Simulation summary

HSE06 gives Tl6SCl4 (#128) an ε∞ of 5.99, a refr. index of 2.45, a double refraction of 0.146, a normal-incidence reflectance below the band gap of 0.176 and an electronic polarizability αe of 47.2 Å³ per formula unit.

r²SCAN gives BaCaAs2O7 (P-1) an ε∞ of 2.99, an ionic contribution to the dielectric constant of 6.84, a refr. index of 1.73, a double refraction of 0.032, a normal-incidence reflectance below the band gap of 0.071 and an electronic polarizability αe of 15.8 Å³ per formula unit.

r²SCAN gives AgBiC2O6 (#15) an ε∞ of 3.62, an ionic contribution to the dielectric constant of 12.8, a refr. index of 1.90, a double refraction of 0.224, a normal-incidence reflectance below the band gap of 0.097 and an electronic polarizability αe of 14.6 Å³ per formula unit.

r²SCAN and r²SCAN+rVV10 gives magnesium tetrachloroaluminate (#15) an ε∞ of 2.61, an ionic contribution to the dielectric constant of 1.43, a refr. index of 1.61, a double refraction of 0.042, a normal-incidence reflectance below the band gap of 0.055 and an electronic polarizability αe of 23.2 Å³ per formula unit.

HSE06 predicts that tin(IV) selenite (#205) has an ε∞ of 3.12, a refr. index of 1.77, a double refraction of 0.000, a normal-incidence reflectance below the band gap of 0.077 and an electronic polarizability αe of 13.8 Å³ per formula unit.

r²SCAN predicts that basic lead chromate (#12) has an ε∞ of 4.92, an ionic contribution to the dielectric constant of 20.2, a refr. index of 2.22, a double refraction of 0.153, a normal-incidence reflectance below the band gap of 0.143 and an electronic polarizability αe of 17.6 Å³ per formula unit. In the lab, it shows a refractive index of 2.38 (phoenicochroite, at 589 nm, least principal value).

r²SCAN gives Mg3BeAl8O16 (P63mc) an ε∞ of 2.92, an ionic contribution to the dielectric constant of 5.08, a refr. index of 1.71, a double refraction of 0.005, a normal-incidence reflectance below the band gap of 0.068 and an electronic polarizability αe of 23.8 Å³ per formula unit. Experimentally, it has a refractive index of 1.721 (taaffeite, at 589 nm, single value) and a size of the birefringence of 0.004 (taaffeite, single crystal, natural gem).

r²SCAN gives Na2Li(NH2)3 (P42/m) an ε∞ of 2.67, an ionic contribution to the dielectric constant of 13.0, a refr. index of 1.63, a double refraction of 0.020, a normal-incidence reflectance below the band gap of 0.058 and an electronic polarizability αe of 8.90 Å³ per formula unit.

HSE06 gives SnZnSrF6 (#149) an ε∞ of 2.54, a refr. index of 1.59, a double refraction of 0.013, a normal-incidence reflectance below the band gap of 0.052 and an electronic polarizability αe of 11.8 Å³ per formula unit.

r²SCAN+U and HSE06 gives MnVP4O14 (#1) an ε∞ of 3.55, an ionic contribution to the dielectric constant of 8.89, a refr. index of 1.88, a double refraction of 0.198, a normal-incidence reflectance below the band gap of 0.094 and an electronic polarizability αe of 27.9 Å³ per formula unit.

HSE06 predicts that CoBa3O4 (#15) has an ε∞ of 3.98, a refr. index of 1.99, a double refraction of 0.076, a normal-incidence reflectance below the band gap of 0.110 and an electronic polarizability αe of 17.7 Å³ per formula unit.

r²SCAN and r²SCAN+rVV10 gives wurtz-stannite SnCdAg2S4 an ε∞ of 6.60, an ionic contribution to the dielectric constant of 2.75, a refr. index of 2.57, a double refraction of 0.088, a normal-incidence reflectance below the band gap of 0.193 and an electronic polarizability αe of 30.1 Å³ per formula unit.

r²SCAN and r²SCAN+rVV10 predicts that Cs2PdAs2 (Cmcm) has an ε∞ of 6.99, an ionic contribution to the dielectric constant of 4.34, a refr. index of 2.64, a double refraction of 0.657, a normal-incidence reflectance below the band gap of 0.204 and an electronic polarizability αe of 26.4 Å³ per formula unit.

HSE06 gives 2H-tungsten diselenide (#194) an ε∞ of 11.4, a refr. index of 3.37, a double refraction of 1.275, a normal-incidence reflectance below the band gap of 0.294 and an electronic polarizability αe of 11.5 Å³ per formula unit. In experiments on it, the refractive index is 4.5 (at 589 nm, only one index listed) and the size of the birefringence is 1.34 (layered, uniaxial, at 1550 nm, optically negative, spectroscopic ellipsometry).

HSE06 predicts that BaSr3Sb2O (I4mm) has an ε∞ of 7.15, a refr. index of 2.67, a double refraction of 0.096, a normal-incidence reflectance below the band gap of 0.208 and an electronic polarizability αe of 35.5 Å³ per formula unit.

r²SCAN+rVV10 and HSE06 gives Cs2CuCl4 (Pnma) an ε∞ of 2.80, an ionic contribution to the dielectric constant of 3.38, a refr. index of 1.67, a double refraction of 0.051, a normal-incidence reflectance below the band gap of 0.063 and an electronic polarizability αe of 19.8 Å³ per formula unit. In the lab, it shows a refractive index of 1.678 (at 589 nm, greatest principal value).

HSE06 predicts that ScCuS2 (#12) has an ε∞ of 7.49, a refr. index of 2.74, a double refraction of 0.094, a normal-incidence reflectance below the band gap of 0.216 and an electronic polarizability αe of 11.9 Å³ per formula unit.

HSE06 predicts that CoSb2F8 (#12) has an ε∞ of 2.41, a refr. index of 1.55, a double refraction of 0.088, a normal-incidence reflectance below the band gap of 0.047 and an electronic polarizability αe of 13.9 Å³ per formula unit.

HSE06 gives 2H-CuScO2 (P63/mmc) an ε∞ of 4.65, a refr. index of 2.16, a double refraction of 0.175, a normal-incidence reflectance below the band gap of 0.134 and an electronic polarizability αe of 6.67 Å³ per formula unit.

r²SCAN+U and HSE06 predicts that MnNaK2O4 (#70) has an ε∞ of 2.79, an ionic contribution to the dielectric constant of 6.58, a refr. index of 1.67, a double refraction of 0.025, a normal-incidence reflectance below the band gap of 0.063 and an electronic polarizability αe of 11.1 Å³ per formula unit.

r²SCAN and HSE06 gives copper(II) chromate (#15) an ε∞ of 3.87, an ionic contribution to the dielectric constant of 1.94, a refr. index of 1.97, a double refraction of 0.309, a normal-incidence reflectance below the band gap of 0.106 and an electronic polarizability αe of 10.2 Å³ per formula unit.

HSE06 predicts that TiK2F5 (#62) has an ε∞ of 2.09, a refr. index of 1.45, a double refraction of 0.011, a normal-incidence reflectance below the band gap of 0.033 and an electronic polarizability αe of 7.72 Å³ per formula unit.

HSE06 predicts that Mn3ZnO7 (#148) has an ε∞ of 5.68, a refr. index of 2.38, a double refraction of 0.752, a normal-incidence reflectance below the band gap of 0.167 and an electronic polarizability αe of 17.1 Å³ per formula unit.

r²SCAN predicts that FeSi4P4 (#1) has an ε∞ of 14.7, an ionic contribution to the dielectric constant of 3.31, a refr. index of 3.83, a double refraction of 0.184, a normal-incidence reflectance below the band gap of 0.343 and an electronic polarizability αe of 28.0 Å³ per formula unit.

HSE06 predicts that Ag2BaO2 (#141) has an ε∞ of 4.88, a refr. index of 2.21, a double refraction of 0.003, a normal-incidence reflectance below the band gap of 0.142 and an electronic polarizability αe of 12.5 Å³ per formula unit.

r²SCAN and r²SCAN+rVV10 predicts that Al2SbP (#122) has an ε∞ of 9.05, an ionic contribution to the dielectric constant of 1.83, a refr. index of 3.01, a double refraction of 0.003, a normal-incidence reflectance below the band gap of 0.251 and an electronic polarizability αe of 17.0 Å³ per formula unit.

r²SCAN gives LaGaZrO5 (C2/c) (remark: has imaginary modes) an ε∞ of 4.05, a refr. index of 2.01, a double refraction of 0.081, a normal-incidence reflectance below the band gap of 0.113, an electronic polarizability αe of 13.5 Å³ per formula unit and a highest polar longitudinal optical phonon frequency of 732 cm-1.

r²SCAN+U and HSE06 gives yttrium chromite (#62) an ε∞ of 4.60, an ionic contribution to the dielectric constant of 11.3, a refr. index of 2.14, a double refraction of 0.034, a normal-incidence reflectance below the band gap of 0.132 and an electronic polarizability αe of 7.13 Å³ per formula unit.

r²SCAN+U and HSE06 predicts that CaFe3O(PO4)3 (P21/m) has an ε∞ of 3.38, an ionic contribution to the dielectric constant of 6.85, a refr. index of 1.84, a double refraction of 0.050, a normal-incidence reflectance below the band gap of 0.087 and an electronic polarizability αe of 25.3 Å³ per formula unit.

r²SCAN and r²SCAN+rVV10 gives La4Te3S4 (#12) an ε∞ of 6.75, a refr. index of 2.60, a double refraction of 0.273, a normal-incidence reflectance below the band gap of 0.197, an electronic polarizability αe of 55.3 Å³ per formula unit and a highest polar longitudinal optical phonon frequency of 301 cm-1.

HSE06 gives SrCa2As2 (P-3m1) an ε∞ of 6.37, a refr. index of 2.52, a double refraction of 0.081, a normal-incidence reflectance below the band gap of 0.187 and an electronic polarizability αe of 23.1 Å³ per formula unit.

r²SCAN and r²SCAN+rVV10 predicts that Al2GaBiS6 (#15) has an ε∞ of 5.44, an ionic contribution to the dielectric constant of 7.78, a refr. index of 2.33, a double refraction of 0.372, a normal-incidence reflectance below the band gap of 0.160 and an electronic polarizability αe of 34.7 Å³ per formula unit.